DFT results

monoclinic Sn2NiLiO6 (C2/c, monoclinic)
functional: PBE+U
largest atomic spin magnetic moment: 1.520 μ_B

tetragonal CoLaF6 (P42/mcm, tetragonal)
functional: DFT (r2SCAN)
largest atomic spin magnetic moment: 3.250 μ_B

orthorhombic Nb2FeAlBa4O12 (Amm2, orthorhombic), uniaxial strain ε = +4.5% along [010]
functional: DFT-PBE
largest atomic spin magnetic moment: 3.901 μ_B
E_strain: 15.18 meV/atom
uniaxial tensile stress (negative in compression): 7.636 GPa

tetragonal Ru2SnPb3O9 (P4/mmm, tetragonal), (110) plane strained biaxially by +1.5%, remaining dimensions unchanged
functional: DFT-PBE
largest atomic spin magnetic moment: 1.330 μ_B

orthorhombic MnRb2Te2 (Ibam, orthorhombic), biaxially strained by -1.5% in the (001) plane
functional: DFT-PBEsol
largest atomic spin magnetic moment: 4.064 μ_B
E_strain: 2.492 meV/atom
average in-plane stress (tensile positive): -0.603 GPa

rhombohedral Mn2BiScO6 (R3, rhombohedral)
functional: DFT (r2SCAN)
largest atomic spin magnetic moment: 4.330 μ_B

MnTiCl6, sheet, -2.4% biaxial strain in its plane
functional: DFT-PBE
largest atomic spin magnetic moment: 4.302 μ_B

Ba3NiV2O9 (P63/mmc)
functional: DFT (r2SCAN)
largest atomic spin magnetic moment: 1.680 μ_B

monoclinic CrNaO2 (C2/m, monoclinic), 12 GPa
functional: revTPSS
largest atomic spin magnetic moment: 2.672 μ_B

rhombohedral NiCO3 (R-3c, rhombohedral), uniaxial strain ε = +1% along [11-20]
functional: DFT (r2SCAN)
largest atomic spin magnetic moment: 1.683 μ_B
E_strain: 0.615 meV/atom
uniaxial tensile stress (negative in compression): 2.386 GPa
lab value: NiCO3 (R-3c): ordered moment 1.9 μB (for Ni, at 4.5 K, by neutron diffraction, on a powder)

NaLuCo6O8 (R-3)
functional: DFT (r2SCAN)
largest atomic spin magnetic moment: 2.510 μ_B

CrF2 (P21/c)
functional: DFT-PBEsol
largest atomic spin magnetic moment: 3.463 μ_B
lab value: ordered moment 3.6 μB (monoclinic distorted rutile, for Cr, neutron powder diffraction)

orthorhombic Cr2LiNaF8 (Immm, orthorhombic), biaxially strained by +1.6% in the (100) plane
functional: revPBE
largest atomic spin magnetic moment: 2.772 μ_B

MnFeTi2O6 (R3), at 1.5 GPa
functional: hybrid DFT (HSE06)
largest atomic spin magnetic moment: 3.941 μ_B

rhombohedral ZnCo8Fe4Ge3 (R-3m, rhombohedral)
functional: DFT-PBE
largest atomic spin magnetic moment: 2.890 μ_B

cubic Fe3MgNa4F12 (Im-3m, cubic)
functional: DFT (r2SCAN)
largest atomic spin magnetic moment: 3.710 μ_B

Lu3Ni7B2 (P63/mmc)
functional: DFT-PBE
largest atomic spin magnetic moment: 0.000 μ_B

triclinic VAgNaF6 (P1, triclinic)
functional: PBE+U
largest atomic spin magnetic moment: 1.010 μ_B

tetragonal AlFeLa2O6 (P4/mmm, tetragonal)
functional: DFT (r2SCAN)
remark: doubtful
largest atomic spin magnetic moment: 3.921 μ_B

Sn5ZrCr4O15 (Cmm2)
functional: DFT (r2SCAN)
largest atomic spin magnetic moment: 2.760 μ_B

orthorhombic SnFeF4 (Cmmm, orthorhombic)
functional: revPBE
largest atomic spin magnetic moment: 3.696 μ_B

tetragonal Pd9FeMn2 (P4/mmm, tetragonal)
functional: WC
largest atomic spin magnetic moment: 3.927 μ_B

CuInF4 (R-3m)
functional: DFT-PBEsol
largest atomic spin magnetic moment: 0.146 μ_B

cubic Mn3AsF12 (Im-3m, cubic)
functional: PBE+U
largest atomic spin magnetic moment: 4.460 μ_B